GaAl2P2As (Cm) / PBEsol / static dielectric constant: 11.7
akimotoite (MgSiO3) (R-3), at 9 GPa / PBEsol / bulk modulus B0: 242 GPa [lab value: MgSiO3 (ilmenite, R-3) at ambient pressure: bulk modulus = 212 GPa (adiabatic)]
CdCl2-type CdBr2 (R-3m), +4.5% uniaxial strain along [11-20], other dimensions held / PBE+D3(BJ) / effective mass of electrons: 0.28 m_e
NaNbS2 (P63/mmc), -1% uniaxial strain along [0001] / optB88-vdW / effective mass of electrons: 0.58 m_e
bcc tungsten, -2% equibiaxial strain in (111) / PBEsol / resistivity ρ at 300 K: 4.8 micro-ohm cm [lab value: unstrained W (body-centered cubic, Im-3m): resistivity = 5.5 μΩ cm]
SrCaFe4As4 (Cmmm, no. 65) / PBEsol / ΔHf: -0.59 eV atom⁻¹
L12 Cu3Pt / PET-OMAD-S (machine-learned potential) / transverse acoustic velocity vT in polycrystalline form: 2.144 km s⁻¹ / Debye temperature derived from elastic moduli: 310.9 K
CuAu-ordered GaAlN2 (P-4m2, no. 115), +2.4% equibiaxial strain in (001) / PBEsol / transverse acoustic velocity vT in polycrystalline form: 4.838 km s⁻¹ / Debye temperature derived from elastic moduli: 715.9 K
indium(I) iodide (InI) (Cmcm, no. 63) / PBEsol / a-axis length: 4.743 Å / b-axis length: 12.46 Å / unit-cell edge length c: 4.690 Å / volumetric mass density: 5.791 g/cc / average nearest-neighbor distance: 3.206 Å [lab value: a = 4.75, b = 12.76, c = 4.91 Å (diffraction, on the paper's own axes), density = 5310 kg/m³]
NbTi3N4 (P4/mmm, no. 123), in the HfTi3N4 lattice / PBE / electronic density of states near the Fermi level (within about 0.2 eV): 0.428 states/eV per atom
fcc scandium dihydride / PBEsol / volumetric mass density: 2.957 g/cc / average nearest-neighbor distance: 2.046 Å / a-axis length: 4.726 Å / mean Sc-site bond distance (CN = 8): 2.046 Å [lab value: density = 2.851 g/cm³ (CaF2 type, 298 K), a = 4.783 Å (cubic)]
Ni3Pd (P63/mmc, no. 194) / PBEsol / lowest zone-centre optic mode frequency (negative when imaginary): 98.31 1/cm
CoCuAl2 (Fm-3m, no. 225) / EAM (force field) (remark: without LO-TO splitting) / maximum zone-center phonon frequency (no LO-TO splitting): 274 1/cm
α-quartz silica (P3121, no. 152), -1.5% equibiaxial strain in (0001) / PET-MAD-S 1.6 (machine-learned potential) / cell volume per atom: 12.3 A^3/atom [lab value: unstrained SiO2 (P3221): volume = 12.56 Å³/atom (298 K, diffraction)]
Hf2Ge (I4/mcm) / PBEsol / resistivity ρ at 300 K: 21.9 micro-ohm cm [lab value: resistivity = 40 μΩ cm (polycrystal, 293 K, four-probe)]
Heusler LiNi2Sn, in the MgNi2Sn lattice / PBEsol / total magnetic moment per atom: 0.00 μB/atom